Calculated properties

Task: estimate the LAK result for VNiSi in F-43m.
Answer: formation energy -0.26 eV per atom

Q: What does DFT (PBE) give for beta-quartz SiO2 (at a pressure of 4 GPa)?
A: The lattice constant a is 5.071 Å, the lattice constant c is 5.579 Å, the density is 2.409 g/cm³, the mean distance to the nearest neighbour is 1.622 Å, the shortest distance from Si to its first shell of neighbours is 1.622 Å and the longest distance from Si to its first shell of neighbours is 1.622 Å.
Experiment gives SiO2 (β-quartz, P6222) at ambient pressure a = 4.999, c = 5.459 Å and a density of 2533 kg/m³, or 2.533 g/cm³ (high-temperature phase).

Task: estimate the DFT (PBE) result for Ba2ZrPbO6 in P4/mmm (remark: doubtful: the gap is so narrow that the bands may be inverted).
Answer: mean electron effective mass 0.18 electron masses

Q: What does r²SCAN+rVV10 give for As2Pb2O7 in Fd-3m (remark: doubtful)?
A: The density of states within about 0.4 eV of the Fermi level is 0.301 states/eV per atom.

Task: estimate the DFT-LDA result for MgZn2O3 in Cmc21 (+3% biaxial strain in (001), no Poisson relaxation).
Answer: computed band gap 1.51 eV
As measured, MgZn2O3 (alloy, P63mc) has a band gap of 3.99 eV (film, optical transmission).

Task: estimate the DFT (PBEsol) result for GdGa2AlO6 in R3 (+0.75% uniaxial strain along [0001]).
Answer: volume 10.4 Å³ per atom

Task: estimate the SevenNet-l3i5 (machine-learned potential) result for HfZr2NbO8 in Pmm2.
Answer: volume 11.5 Å³ per atom

Task: estimate the r2SCAN meta-GGA result for t-HfO2 (remark: doubtful: it includes the strain energy of another functional's geometry).
Answer: energy relative to the fluorite structure -30.81 meV/atom